Calculated properties

| Crystal | Symmetry | System | Method | Remark | Result | measured |
|---|---|---|---|---|---|---|
| α-PbF2 | Pnma | (001) surface, 7.6 Å film | DFT (PBEsol) | - | ionization energy 6.44 eV | - |
| Fe2Co3Cu3 | P4mm | neutral cobalt-site vacancy (next to 4 Co, 4 Cu and 4 Fe), 32 atoms/cell | DFT (PBEsol) | - | mean outward shift of the defect site's first shell of neighbours -0.013 Å; largest shift of a host atom 0.029 Å | - |
| NbSnS4 | P2/m | - | rev-vdW-DF2 | - | energy of formation -0.76 eV/atom | - |
| ordered In0.25Al0.75N | P3m1 | neutral aluminum-site vacancy (site 1 of 3), supercell size: 32 atoms, reference: pure elements | revPBE+D3(BJ) | doubtful: it includes the strain energy of another functional's geometry | defect formation energy 8.62 eV | - |
| PdNiGeSi | Pmc21 | (010) surface plane, d_slab = 17.8 Å | DFT (PBE) | - | density of states within about 0.2 eV of the Fermi level 0.403 states/eV per atom | - |
| Sr4AlGaTa2O12 | P4/m | - | DFT (PBEsol) | doubtful | hole mass (harmonic mean over directions) 2.755 m_e | - |
| Li4CdP2 | R-3m | (11-20) surface plane, d_slab = 10.9 Å | PBE+D3(BJ) | - | ionization energy 4.25 eV | - |
| PbSb2O6-type SrSb2O6 | P-31m | (10-11) surface, 14.0 Å film | HSE06@PBE | - | calculated band gap 3.95 eV | bulk SrSb2O6 (P-31m): band gap 5.0 eV (powder, optical) |
| ThFe2CSi | Cmcm | (100) surface plane, d_slab = 5.8 Å | r2SCAN+rVV10 | - | calculated band gap 0.00 eV | - |
| GeSSe | P3m1 | sheet, 1 layer | HSE06 hybrid DFT | - | calculated band gap 0.83 eV | - |
| thallium metal | P63/mmc | (11-20) surface plane, d_slab = 10.3 Å | DFT (PBE) | - | work function 3.64 eV | Tl (P63/mmc): work function 3.84 eV (contact potential difference) |
| In2Ga4ScAlO12 | P1 | - | SevenNet-0 (machine-learned potential) | - | shear modulus (Hill average) 57.86 GPa; Young's modulus (Hill average) 152.5 GPa; highest zone-centre vibration of the computed cell 686.5 cm⁻¹; energy of mixing from InGa2AlO6 and InGa2ScO6 in the Cm structure 0.912 meV/atom; Poisson's ratio (Hill average) 0.318; longitudinal speed of sound in a polycrystal 6.353 km/s | - |
| PbCdSSe | R3m | (11-20) surface plane, d_slab = 6.1 Å | vdW-DF-cx | doubtful: it includes the strain energy of another functional's geometry | surface energy 0.61 J/m2 | - |
| PbSi9 | R3m | (11-20) surface plane, d_slab = 4.0 Å | DFT-LDA | - | work function 4.44 eV | - |
| Ir3Ge7-type trimolybdenum heptaantimonide | - | substitutional phosphorus on the antimony site (7-fold site), sublattice concentration 1/28 | DFT-LDA | doubtful: it includes the strain energy of another functional's geometry | substitution energy -0.11 eV | - |
| LuFe2 | Fd-3m | neutral H interstitial, 24-atom cell | DFT (PBEsol) | - | largest shift of a host atom 0.091 Å | - |
| zirconium mononitride | - | (10-10)-oriented slab, approx. thickness 11 Å, As instead of the outermost N | r2SCAN meta-GGA | - | calculated band gap 0.00 eV | - |
| GeSiCSn | R3m | - | WC | - | density of states within about 0.4 eV of the Fermi level 0.058 states/eV per atom | - |
| Ba2YNbO6 | Fm-3m | (110) surface, 9.0 Å film | DFT (PBE) | - | electron affinity 2.96 eV | - |
| cubic PbTiO3 | Pm-3m | - | DFT (PBE) | - | volume 12.5 Å³/atom | PbTiO3 (P4mm): volume 12.67 Å³/atom (158 K, diffraction) |
| eta2-AlCu | C2/m | neutral aluminum-site vacancy (next to 6 Al and 6 Cu), Cu-rich case, periodic cell with 30 atoms | r2SCAN+D4 | doubtful: it includes the strain energy of another functional's geometry | defect formation energy 0.87 eV | - |
| ordered GeS0.5Se0.5 | Pmc21 | nanosheet, 1 ML | rVV10 | - | mean distance to the nearest neighbour 2.499 Å; height between the outermost atoms 2.534 Å; lattice constant a 3.880 Å; lattice constant b 4.392 Å | - |
| AuCuSb2 | P-3m1 | (10-10) surface plane, d_slab = 3.7 Å | PBEsol+D3 | doubtful | density of states within about 0.2 eV of the Fermi level 0.200 states/eV per atom | - |
| beta-digallium triselenide | Cc | (010) surface plane, d_slab = 11.7 Å | HSE06@PBE | - | calculated band gap 2.15 eV | bulk Ga2Se3 (β, Cc): band gap 1.98 eV (300 K, indirect, optical absorption) |
| InAlPAs | R3m | (11-20) surface plane, d_slab = 12.2 Å | DFT (PBEsol) | - | electron affinity 4.17 eV | - |
| sodium metagallate | R-3m | - | PBE0@PBE | - | calculated widest gap near the Fermi level 5.653 eV; calculated gap between filled and empty levels 5.653 eV | - |
| Co2PtAl | I4/mmm | - | DFT-LDA | - | calculated band gap 0.00 eV | - |
| PtNiSi2 | Pmn21 | (100) surface plane, d_slab = 3.5 Å | DFT (PBE) | - | work function 4.56 eV | - |
| Zr5Ge3 | P63/mcm | substitutional tin on the germanium site, 16.7% Sn-doped | DFT (PBEsol) | - | density of states within about 0.4 eV of the Fermi level 0.528 states/eV per atom | - |
| WCoAl | P3112 | (0001) surface, 10.7 Å film | DFT (PBE) | - | work function 4.52 eV | - |
| ScTaC2 | R-3m | neutral tantalum-on-scandium antisite, 28 atoms/cell | DFT (PBE) | - | mean outward shift of the defect site's first shell of neighbours -0.056 Å; largest shift of a host atom 0.057 Å | - |
| aluminium tantalate | P2/c | - | DFT (PBE) | - | volume 10.3 Å³/atom | AlTaO4 (C2/m): volume 11.73 Å³/atom (diffraction) |